First-principles data

Formula  Symmetry  Case  Functional  Remark  Result  measured
MnP-type NiSi  -  pressure: 15 GPa  GGA-PBEsol  -  lowest zone-centre optic mode frequency (negative when imaginary) 174.8 cm⁻¹  -
Bi3SbTe6  R3m  -  HSEsol  -  calculated E_gap 0.38 eV  -
CdZnSc4O8  F-43m  constrained to the CdZnIn4O8 lattice  GGA-PBEsol  -  average nearest-neighbor distance ⟨dNN⟩ 2.134 Å; average nearest-neighbor distance at the 6-coordinate Sc site 2.154 Å  -
GeBiSb3Te7  P3m1  -  GLLB-SC  -  electron effective mass m* 0.13 m_0  -
fluorite IrO2  -  -  GGA-PBEsol  doubtful  volume per atom 9.8 Å³/atom  IrO2 (P42/mnm): volume = 10.68 Å³/atom (diffraction)
Ba2ScBiO6  Amm2  constrained to the Ba2ScTaO6 lattice  GGA-PBE  -  average nearest-neighbor distance ⟨dNN⟩ 2.225 Å; average nearest-neighbor distance at the 6-coordinate Bi site 2.075 Å  -
Y2ScInN4  P2/m  -  PET-MAD-S 1.6 (machine-learned potential)  -  bulk elastic modulus 168 GPa  -
NbRuRhCo  Pmmm  biaxially strained by +4.5% in the (001) plane  GGA-PBEsol  -  volume per atom 14.0 Å³/atom  -
ZrHfO4  P-4m2  -  rev-vdW-DF2  -  lowest zone-centre optic mode frequency (negative when imaginary) 104.4 cm⁻¹  -
AlBNSb  Cm  -  vdW-DF-cx  -  volume per atom 15.9 Å³/atom  -
Ti4SeS7  -  2D sheet, uniaxially strained by -0.75% along a shortest lattice vector  LDA  -  workfunction 5.77 eV  -
cubic PbHfO3  Pm-3m  -  LDA  -  volume per atom 13.6 Å³/atom  PbHfO3 (Pbam): volume = 14.12 Å³/atom (diffraction)